Calculated properties

compound  symmetry  functional  cell volume per atom [Å³/atom]  expt.
NbAs  P-6m2  r2SCAN+rVV10  17.4  NbAs (I41md): volume = 17.39 Å³/atom (diffraction)
rutile tin(IV) oxide  -  r2SCAN+rVV10  12.0  volume = 11.91 Å³/atom (diffraction)